First-principles data

## Na2CdSiSe4 [I-4], (100) surface, 13.4 Å film
HSEsol results
calculated band gap: 2.85 eV

## BiSb3Se4Te2 [Cm], freestanding sheet, 3-layer stack
HSE06@PBE results
calculated band gap: 0.98 eV

## CoFe2(110) surface [I4/mmm], film thickness 4.0 Å
HSE12s results
calculated band gap: 0.00 eV

## AlIn4P2Sb3(100) surface [C2], film thickness 9.7 Å
HSE06 results
calculated band gap: 1.38 eV

## Au6Mn2Pd3 [C2/m]
WC results
calculated band gap: 0.00 eV

## InRh2Y3(110) surface [P4/mmm], film thickness 4.8 Å
vdW-DF2 results
calculated band gap: 0.00 eV

## Ag5Zr3(110) surface [P4/mmm], film thickness 9.4 Å
HSE06 results
calculated band gap: 0.00 eV

## AsClSe [P63mc], freestanding sheet, 3-layer stack
r²SCAN+D4 results
calculated band gap: 0.00 eV

## CaIrMg2 [Cmcm]
r²SCAN+SOC results
calculated band gap: 0.00 eV

## germanium monotelluride (GeTe) [R-3m], freestanding sheet, 2-layer stack
HSE06 results
calculated band gap: 0.44 eV
expt.: bulk GeTe (distorted rock salt, R3m): band gap = 0.6 eV

## F3OOs [Cmcm], freestanding sheet, 1L
rev-vdW-DF2 results
calculated band gap: 0.00 eV

## BaGa2Ge2(110) surface [Cmcm], film thickness 12.2 Å
HSE06 results
calculated band gap: 0.00 eV

## Al2In3P3Sb2(11-20) surface [R3m], film thickness 4.2 Å
HSEsol results
calculated band gap: 2.20 eV

## MgO6Ti3(11-20) surface [R-3], film thickness 5.2 Å
HISS results
calculated band gap: 2.20 eV

## InTi5(10-10) surface [P-62m], film thickness 4.4 Å
HSE06 results
calculated band gap: 0.00 eV

## Pd8PtSn2, (001) thin film, roughly 12 angstroms thick, using the ordered phase's crystallographic axes, outermost palladium atoms replaced by gold
HSE12s results
calculated band gap: 0.00 eV

## K6AsBi [P-6m2], (11-20) surface, 14.9 Å film
HSE06 results
calculated band gap: 0.28 eV

## C3Ti2Zr(110) surface [I4/mmm], film thickness 4.4 Å
HSE06 results
calculated band gap: 0.00 eV

## PtS6Sn2 [C2/m], freestanding sheet, 2-layer stack
HSE06@PBE results
calculated band gap: 2.29 eV

## MnPSe4 [C2/m], freestanding sheet, 1L
LDA results
calculated band gap: 0.00 eV

## Ga3RhSn2Y3, (10-10) thin film, roughly 12 angstroms thick, using the ordered phase's crystallographic axes, outermost tin atoms replaced by germanium
HSE06 results
calculated band gap: 0.00 eV

## YbB6 [Pm-3m]
N12 results
remark: 4f levels left out
calculated band gap: 0.00 eV
expt.: band gap = 0.32 eV (cubic hexaboride (CsCl-type arrangement), single crystal, 30 K, ARPES with K-dosing and non-parabolic dispersion fits)

## NiScTi(001) surface [Pnma], film thickness 3.7 Å
PBEsol results
calculated band gap: 0.00 eV

## Heusler AlTiZr2(110) surface, film thickness 7.2 Å
PBEsol+DMFT results
calculated band gap: 0.00 eV